Calculated properties

## NbVO4 (space group P-6m2, no. 187)
PBE+D3(BJ) results
ρ: 5.061 g/cm3
average nearest-neighbour interatomic distance: 2.019 Å
a-axis length: 2.862 Å
lattice constant c: 9.613 Å
avg. NN distance at the O site (3 neighbors): 2.019 Å

## NiAgRu2 (space group P4mm, no. 99)
PBE results
ρ: 10.84 g/cm3
average nearest-neighbour interatomic distance: 2.625 Å
a-axis length: 2.723 Å
lattice constant c: 7.617 Å
avg. NN distance at the Ru site (12 neighbors): 2.689 Å

## double perovskite Ba2ScNbO6 (space group Fm-3m)
PBE results
ρ: 5.889 g/cm3
average nearest-neighbour interatomic distance: 2.212 Å
a-axis length: 8.308 Å
avg. NN distance at the Sc site (6 neighbors): 2.140 Å
experiment: a = 8.234 Å (X-ray powder diffraction)

## AgBiS2 (space group R-3m, no. 166)
PBEsol results
ρ: 5.655 g/cm3
average nearest-neighbour interatomic distance: 2.432 Å
a-axis length: 4.131 Å
lattice constant c: 22.71 Å
S-site bond distance averaged over the first neighbor shell: 2.308 Å
experiment: AgBiS2 (matildite, P-3m1): density = 6.9 g/cm³ (measured density)

## CrVCN (space group P4/mmm, no. 123)
PBEsol results
ρ: 6.378 g/cm3
average nearest-neighbour interatomic distance: 2.025 Å
a-axis length: 2.863 Å
lattice constant c: 4.094 Å
avg. NN distance at the V site (6 neighbors): 2.032 Å

## HfSiC2 (space group P6_3mc, no. 186)
PBEsol results
ρ: 7.347 g/cm3
average nearest-neighbour interatomic distance: 1.968 Å
a-axis length: 3.287 Å
lattice constant c: 11.14 Å
avg. NN distance at the Hf site (4 neighbors): 2.127 Å

## rock salt BeS
PBEsol results
ρ: 2.825 g/cm3
average nearest-neighbour interatomic distance: 2.294 Å
a-axis length: 4.588 Å
closest interatomic contact involving beryllium: 2.294 Å
experiment: BeS (cubic, F-43m): density = 2.36 g/cm³ (298 K)

## BiSbTe4 (space group P-6m2, no. 187)
PBE+D3(BJ) results
ρ: 7.558 g/cm3
average nearest-neighbour interatomic distance: 3.109 Å
a-axis length: 4.046 Å
lattice constant c: 13.04 Å
avg. NN distance at the Sb site (6 neighbors): 3.077 Å

## ZnCdGa4Se8 (space group C2, no. 5)
PBEsol results
ρ: 5.291 g/cm3
average nearest-neighbour interatomic distance: 2.420 Å
a-axis length: 7.881 Å
b: 10.93 Å
lattice constant c: 7.933 Å
lattice parameter β (conventional cell): 90.29 deg

## Pd2InGe (space group Pmn2_1, no. 31)
r2SCAN results
ρ: 9.447 g/cm3
average nearest-neighbour interatomic distance: 2.584 Å
a-axis length: 3.473 Å
b: 6.385 Å
lattice constant c: 6.347 Å
avg. NN distance at the Ge site (6 neighbors): 2.550 Å

## CuI (space group P3m1, no. 156)
PBE+D3(BJ) results
ρ: 6.138 g/cm3
average nearest-neighbour interatomic distance: 2.606 Å
a-axis length: 4.091 Å
lattice constant c: 21.33 Å
closest interatomic contact involving copper: 2.604 Å
experiment: CuI (marshite, F-43m): density = 5.63 g/cm³

## AlB5P6 (space group Amm2)
rev-vdW-DF2 results
ρ: 2.179 g/cm3
average nearest-neighbour interatomic distance: 1.890 Å
a-axis length: 7.030 Å
b: 3.296 Å
lattice constant c: 17.56 Å
P-site bond distance averaged over the first neighbor shell: 1.888 Å

## zinc blende CdTe, -1% isotropic strain within the (110) plane
PBEsol results
ρ: 5.885 g/cm3
average nearest-neighbour interatomic distance: 2.799 Å
minimum distance from Cd to its nearest neighbors: 2.799 Å
distance from Cd to its farthest first-shell neighbor: 2.805 Å
strain along the (110) plane normal: 0.966 %
experiment: unstrained CdTe (F-43m): density = 5.9 g/cm³ (298 K)

## LaAlPb (space group I4_1md, no. 109)
r2SCAN results
ρ: 7.348 g/cm3
average nearest-neighbour interatomic distance: 2.933 Å
a-axis length: 4.599 Å
lattice constant c: 15.95 Å
avg. NN distance at the Pb site (3 neighbors): 2.656 Å

## RbW2O6 (space group Fm-3m, no. 225)
PBEsol results
ρ: 7.762 g/cm3
average nearest-neighbour interatomic distance: 2.033 Å
a-axis length: 7.775 Å
avg. NN distance at the Rb site (12 neighbors): 2.749 Å

## B2 CoAl (space group Pm-3m, no. 221)
PBE results
ρ: 6.152 g/cm3
average nearest-neighbour interatomic distance: 2.470 Å
a-axis length: 2.852 Å
avg. NN distance at the Co site (8 neighbors): 2.470 Å
experiment: density = 6.14 g/cm³ (B2, from lattice parameters), a = 2.855 Å (CsCl type)

## HfZr3O8 (space group C222, no. 21)
r2SCAN results
ρ: 5.637 g/cm3
average nearest-neighbour interatomic distance: 2.065 Å
a-axis length: 5.665 Å
b: 10.65 Å
lattice constant c: 5.665 Å
avg. NN distance at the Zr site (6 neighbors): 2.100 Å

## PbZn2PSb (space group P4mm, no. 99)
PBE results
ρ: 6.279 g/cm3
average nearest-neighbour interatomic distance: 2.718 Å
a-axis length: 4.082 Å
lattice constant c: 7.789 Å
avg. NN distance at the Sb site (4 neighbors): 2.721 Å

## CrMoN2 (space group P4/mmm, no. 123)
PBEsol results
ρ: 7.870 g/cm3
average nearest-neighbour interatomic distance: 2.089 Å
a-axis length: 2.981 Å
lattice constant c: 4.179 Å
avg. NN distance at the Mo site (6 neighbors): 2.102 Å

## Ru2RhNiAl4 (space group R-3m)
PBEsol results
ρ: 7.620 g/cm3
average nearest-neighbour interatomic distance: 2.526 Å
a-axis length: 4.174 Å
lattice constant c: 20.44 Å
avg. NN distance at the Rh site (8 neighbors): 2.561 Å

## PdFePtNi (space group Pmmm)
PBE results
ρ: 12.65 g/cm3
average nearest-neighbour interatomic distance: 2.659 Å
a-axis length: 3.663 Å
b: 3.855 Å
lattice constant c: 3.868 Å
avg. NN distance at the Pd site (12 neighbors): 2.684 Å

## CrTaN2 (space group R-3m, no. 166)
PBEsol results
ρ: 11.50 g/cm3
average nearest-neighbour interatomic distance: 2.092 Å
a-axis length: 3.055 Å
lattice constant c: 13.98 Å
avg. NN distance at the Ta site (6 neighbors): 2.161 Å

## Sn4STe7 (space group P3m1, no. 156)
rev-vdW-DF2 results
ρ: 6.300 g/cm3
average nearest-neighbour interatomic distance: 3.011 Å
a-axis length: 4.103 Å
lattice constant c: 25.31 Å
avg. NN distance at the Sn site (6 neighbors): 3.073 Å

## AgGaTe2 (space group R-3m, no. 166)
PBEsol results
ρ: 7.543 g/cm3
average nearest-neighbour interatomic distance: 2.873 Å
a-axis length: 4.072 Å
lattice constant c: 19.90 Å
avg. NN distance at the Ag site (6 neighbors): 2.886 Å
experiment: AgGaTe2 (chalcopyrite, I-42d): density = 6.05 g/cm³ (X-ray)